Calculations on silicon-site phosphorus (P_Si) (site 4 of 6) in Ge2Si3 [Cm] (1-in-18 replacement) with DFT-PBEsol yield a calculated largest gap near EF of 0.496 eV and a calculated HOMO-LUMO gap of 0.000 eV. With DFT-HSE06, we obtain for a neutral missing selenium atom (v_Se) in Hf3S5Se [P3m1] (calculated in a cell of 36 atoms) (remark: doubtful) a calculated largest gap near EF of 1.353 eV, a net magnetic moment of the simulation cell (spin only) of 0.000 μB and a highest spin magnetic moment among all atomic sites of 0.062 μB. In experiments on undoped Hf3S5Se (alloy, P-3m1), the band gap is 1.73 eV (300 K, optical absorption edge).